Calculated properties

Within r²SCAN, ReW$_3$Se$_4$Te$_4$ (space group P3m1) is found to have an electronic density of states near the Fermi level (within about 0.4 eV) of 0.169 states/eV per atom, a spin polarization near E$_F$ of 59.09 % and a largest local magnetic moment (spin contribution) of 0.988 μ_B. W$_2$S$_3$Te (space group P3m1) was studied in r²SCAN (remark: doubtful: it includes the strain energy of another functional's geometry), where its enthalpy of formation equals -0.6 eV atom⁻¹. Within PBE, LiAgTaNbO6 (space group C2) is found to have an enthalpy of formation of -2.3 eV atom⁻¹. HfZrVN$_3$ (space group Imm2) was studied in PBE, where its electronic density of states near the Fermi level (within about 0.2 eV) equals 0.413 states/eV per atom. MgH4O2Cl2 (space group C2/m) was studied in PBE, where its minimum optical phonon frequency ω$_{min}$ at the Γ point (imaginary modes negative) equals 56.27 cm^-1, its mean clamped-ion dielectric constant equals 2.458 and its directionally averaged long-wavelength refractive index equals 1.568. Within LDA, TaW$_3$Si$_8$ (space group Pmmm) (remark: doubtful: it includes the strain energy of another functional's geometry) is found to have an enthalpy of formation of -0.4 eV atom⁻¹. Within PBE0@PBE, MgZnO2 (space group Cm) is found to have a calculated bandgap of 4.6 eV. Experimentally, MgZnO2 (alloy, P63mc) has a band gap of 4.5 eV (film). AuNi3 (space group Pmmm) was studied in LDA, where its average volume per atom equals 12 A^3/atom. Al$_3$GaP$_4$ (space group Cm) ([010] axis strained uniaxially by +3.6%) was studied in PBEsol (remark: without LO-TO splitting), where its highest optical phonon frequency at Γ equals 426 cm^-1. In$_2$PSb (space group P$\bar{4}$m2) (under +3.6% shear between [100] and [001]) was studied in r²SCAN, where its E$_{strain}$ equals 4.087 meV per atom and its shear stress σ$_s$ equals 1.211 GPa. CsAu$_3$O$_2$ (space group P$\bar{3}$m1) was studied in r²SCAN, where its m$_h$* (harmonic average over directions) equals 0.589 m_0. copper ([111] axis strained uniaxially by +1.6%) was studied in PBEsol, where its average volume per atom equals 11 A^3/atom. Measurements on unstrained Cu (Fm-3m) find a volume of 11.81 Å³/atom (diffraction). Li$_3$Ti$_2$Zn$_3$ (space group P4mm) was studied in LDA (remark: doubtful: it includes the strain energy of another functional's geometry), where its enthalpy of formation equals 0.1 eV atom⁻¹. Within LDA, CdMnSe$_2$ (space group Cm) ([001] axis strained uniaxially by +2.25%) is found to have an electron band mass of 0.13 m_0. Ta$_3$Al$_3$C$_5$ (space group P6$_3$/mmc) (pressure: 5 GPa) was studied in vdW-DF-C09, where its electronic density of states near the Fermi level (within about 0.4 eV) equals 0.247 states/eV per atom. Within r²SCAN, MnZnCr4O8 (space group I-4m2) is found to have a magnetic moment per atom of 0.0 Bohr magnetons per atom.